Simulation summary

- WC-type molybdenum phosphide, +2.4% uniaxial strain parallel to [11-20]: PET-OMat-S (machine-learned potential) cell volume per atom 14.7 Å³ per atom [measured: unstrained MoP (P-6m2): volume = 14.35 Å³/atom (diffraction)]
- Ca2PbHfO6 in I4/m: PBE cell volume per atom 13.9 Å³ per atom